DFT results

monoclinic Y3ScCu4Si4 (space group C2/m) | PET-OMat-S (machine-learned potential) | average volume per atom 17.9 A^3/atom
monoclinic BaSnS2 (space group Pm) | r²SCAN | average volume per atom 28.5 A^3/atom [lab value: BaSnS2 (P21/c): volume = 28.57 Å³/atom (diffraction)]
monoclinic ZrSn2Se6 (space group C2/m) | rVV10 | average volume per atom 26.9 A^3/atom
orthorhombic MgHg4SeTe4 (space group Imm2), external pressure of 4 GPa | PET-OMAD-S (machine-learned potential) | average volume per atom 30.4 A^3/atom
tetragonal Ga2Te5 (space group I4/m), under uniaxial strain of -1.2% in the [001] direction | AM05 | average volume per atom 31.0 A^3/atom
rocksalt SrO (space group Fm-3m), external pressure of 8 GPa | rigid-ion Morse (force field) | average volume per atom 15.6 A^3/atom [lab value: SrO (Fm-3m) at ambient pressure: volume = 14.99 Å³/atom (diffraction)]
HfNi6Sn (space group P4/mmm) | HSE06 | average volume per atom 12.5 A^3/atom
orthorhombic HfIr2Ga (space group Fmmm) | OFR2 | average volume per atom 15.4 A^3/atom
Mo3As2P (space group R32) | PET-OMAD-S (machine-learned potential) | average volume per atom 15.2 A^3/atom
monoclinic Al4GeO8 (space group C2/m), under uniaxial strain of +1% in the [100] direction | PBEsol | average volume per atom 10.0 A^3/atom
trigonal SrCa2O3 (space group P-3m1), external pressure of 12 GPa | rigid-ion Morse (force field) | average volume per atom 13.4 A^3/atom
tetragonal HfZr2PbO8 (space group I-42m), external pressure of 2.5 GPa | PBEsol | average volume per atom 11.4 A^3/atom
Pb2Zn5S5Te2 (space group R3m) | PET-OMat-S (machine-learned potential) | average volume per atom 26.8 A^3/atom
Pd6In3Hf2Ga (space group Cmmm) | r²SCAN | average volume per atom 17.3 A^3/atom
hexagonal KCaScF6 (space group P-6) | LDA | average volume per atom 11.4 A^3/atom
cubic WN (space group Pm-3m), (001) plane strained biaxially by +2% | OFR2 | average volume per atom 11.9 A^3/atom [lab value: unstrained WN (P-6m2): volume = 10.23 Å³/atom (diffraction)]
cubic VW (space group Pm-3m), (1+1) SL | rev-vdW-DF2 | average volume per atom 14.4 A^3/atom
tetragonal LiRbS (space group P42/mmc) | r²SCAN | average volume per atom 30.4 A^3/atom [lab value: LiRbS (P4/nmm): volume = 23.67 Å³/atom (diffraction)]
Mg2In3 (space group R-3m) | HISS | average volume per atom 24.0 A^3/atom
orthorhombic CaRu2C2 (space group Fddd) | optB88-vdW | average volume per atom 13.8 A^3/atom
rhombohedral Y2In2AlN5 (space group R-3m) | PET-OMAD-S (machine-learned potential) | average volume per atom 12.4 A^3/atom
trigonal Ga4P2AsSb (space group P3m1), under uniaxial strain of -2% in the [1-100] direction | r²SCAN | average volume per atom 22.6 A^3/atom
orthorhombic InGa4As2Sb3 (space group Imm2) | MACE-MPA-0+D3(BJ) (machine-learned potential) | average volume per atom 27.4 A^3/atom
orthorhombic RhAuAg4 (space group Pmmm) | SevenNet-0 (machine-learned potential) | average volume per atom 17.5 A^3/atom
tetragonal YFe2GeSi (space group I4mm), (001) plane strained biaxially by +1.5% | PBEsol | average volume per atom 15.2 A^3/atom
orthorhombic Bi2SiO5 (space group Cmc21), under uniaxial strain of -1% in the [100] direction | PBEsol | average volume per atom 13.8 A^3/atom
Zn4SeS2Te (space group Cm), +2.4% uniaxial strain along [100] | Stillinger-Weber (force field) | average volume per atom 23.1 A^3/atom
hexagonal Ti2CuAg3 (space group P-6m2) | PET-OMAD-S (machine-learned potential) | average volume per atom 15.6 A^3/atom
orthorhombic NiSi (space group Pmmn) | PET-MAD-S 1.6 (machine-learned potential) | average volume per atom 11.3 A^3/atom [lab value: NiSi (Pnma): volume = 12.09 Å³/atom (diffraction)]
orthorhombic Cd3Ag (space group Cmmm) | HISS | average volume per atom 20.1 A^3/atom
BaSr3O4 (space group Cmmm) | TM | average volume per atom 18.2 A^3/atom
monoclinic YScS3 (space group C2/m) | PET-OMAD-S+D3(BJ) (machine-learned potential) | average volume per atom 21.1 A^3/atom